Calculated properties

formula & space group & system & measured & functional & remark & result \\
\hline
MgS & P3m1 & - & MgS (Fm-3m): highest zone-centre phonon 240 cm⁻¹ (infrared spectroscopy) & r2SCAN & without LO-TO splitting & highest zone-center phonon 424 cm⁻¹ \\
In$_2$Al$_3$As$_5$ & R3m & under biaxial strain of -1.5% in the (0001) plane & - & PET-OMat-S+D3(BJ) (machine-learned potential) & - & volume 24.4 Å³ per atom \\
HfTi$_2$GeO$_8$ & Imm2 & - & - & PBEsol & - & hole mass (harmonic mean over directions) 2.059 m_e \\
SrTiO$_3$ & Imma & ε_[100] = -1.5%, uniaxial & - & CHGNet 0.3.0 (machine-learned potential) & - & energy relative to the unstrained cell 1.836 meV/atom; uniaxial stress, positive in tension -3.209 GPa \\
HfSnSe4 & Cmmm & - & - & PBEsol & - & volume 26.3 Å³ per atom \\
TiNbC2 & P4/mmm & - & - & PBEsol & - & lowest optical phonon at the zone centre (negative if imaginary) 264.0 cm⁻¹ \\
high quartz (SiO$_2$) & - & - & - & vdW-DF2 & - & lowest optical phonon at the zone centre (negative if imaginary) -68.05 cm⁻¹ \\
Pt3Zn & Pm-3m & on the lattice of Pt3Sn & - & r2SCAN & - & density of states within about 0.2 eV of the Fermi level 0.976 states/eV per atom; mean Fermi velocity 4.094 10⁵ m/s \\
MoP & P6$_3$/mmc & (0001) biaxial strain, ε$_∥$ = +3%, ε$_⊥$ = 0 & - & PBEsol & - & mean distance to the nearest neighbour 2.483 Å; shortest distance from Mo to its first shell of neighbours 2.483 Å; longest distance from Mo to its first shell of neighbours 2.483 Å \\
CoBi2GeO6 & R3 & -2.25% biaxial strain in the (0001) plane & - & LDA+U & - & magnetic moment 0.30 μB per atom \\
Sr$_2$CrGeO$_6$ & Fm$\bar{3}$m & cell parameters taken from Sr$_2$CrSnO$_6$ & - & r2SCAN & - & mean distance to the nearest neighbour 2.124 Å; mean distance from the Ge site to its 6 nearest neighbours 1.951 Å \\
MgCdSiGeO$_6$ & R3 & (0001) biaxial strain, ε$_∥$ = +2.25%, ε$_⊥$ = 0 & - & PBE & - & electron effective mass 0.28 electron masses \\